compound  space group  system  method  remark  result  lab value
tetragonal CuGaTe₄Zn₂  I4̄2m  (100) biaxial strain, ε = +1.6%  Hartree-Fock  without LO-TO splitting  maximum zone-center phonon frequency (no LO-TO splitting) 203 1/cm  -
rhombohedral silicon monophosphide  R3m  +2% uniaxial deformation along [11̄00]  SevenNet-l3i5+D3(BJ) (machine-learned potential)  -  atomic volume 19.7 A^3/atom  unstrained SiP (Cmc21): volume = 20.64 Å³/atom (293 K, diffraction)